Calculated properties

## cubic STO [Pm-3m, cubic], -1.5% uniaxial deformation along [111]
GGA-PBEsol results
strain energy per atom: 2.485 meV per atom
axial stress under uniaxial loading (tensile positive): -4.333 GPa

## LiAuS [Fddd]
GGA-PBE results
ΔHf: -0.74 eV/atom

## SnGeSb4Se8 [P2/m, monoclinic]
r²SCAN results
density of states within about 0.4 eV of the Fermi energy: 0.383 states/eV per atom

## 1T-HfSe2 [P-3m1], +2% biaxial strain in the (0001) plane
PBE+rVV10L results
average volume per atom: 26.2 Å³ per atom

## MnCo2Ge [Fm-3m, cubic]
revPBE results
density of states within about 0.2 eV of the Fermi energy: 0.312 states/eV per atom
average Fermi velocity: 5.178 10⁵ m/s
spin polarization around the Fermi energy: 98.42 %
largest local spin magnetic moment μ_spin: 2.966 μB
experiment: ordered moment 3.6 μB (L21, for Mn)

## orthorhombic magnesium silicon nitride [Pna2_1, orthorhombic], at the lattice parameters of MnSiN2
mBJ results
conduction-band effective mass: 0.39 mₑ

## Ti2TaNbN4 [P2/m, monoclinic], +2.4% [001]/[010] shear strain
LDA results
calculated energy band gap: 0.00 eV

## indium nitride [P-6m2, hexagonal]
GFN1-xTB (tight binding) results
remark: doubtful: it relaxed to a cell whose proportions differ from the given one's by over 8%
average volume per atom: 16.8 Å³ per atom
experiment: InN (P63mc): volume 15.39 Å³/atom (diffraction)

## WMo2N3 [P-3m1, trigonal]
LAK results
density of states within about 0.4 eV of the Fermi energy: 0.442 states/eV per atom

## AuInCl4 [C2/m, monoclinic], under an applied pressure of 0.5 GPa
PET-OMat-S+D3(BJ) (machine-learned potential) results
average volume per atom: 25.2 Å³ per atom

## Ta2W3CN4 [P-6m2], +2% biaxial strain in the (11-20) plane, other dimensions held
PET-OMat-S (machine-learned potential) results
strain energy per atom: 20.68 meV per atom
average in-plane stress (tensile positive): 14.83 GPa

## NaAlTe2 [I4/mcm, tetragonal], +3% uniaxial deformation along [100]
GGA-PBE results
average volume per atom: 30.1 Å³ per atom

## Mg4As2S [P-6m2, hexagonal], ordering with P-6m2 symmetry, 100% of pairs unlike
GGA-PBE results
calculated energy band gap: 0.56 eV

## GaAsP2Se6 [P2_1, monoclinic], (100) plane strained biaxially by -1%
GGA-PBEsol results
strain energy per atom: 0.679 meV per atom
average in-plane stress (tensile positive): -0.402 GPa

## PbSi4C3Ge2 [P3m1, trigonal]
MACE-MPA-0 (machine-learned potential) results
bulk modulus B0: 74 GPa

## InGaSbCl [P3m1]
LDA (VWN) results
density of states within about 0.2 eV of the Fermi energy: 0.283 states/eV per atom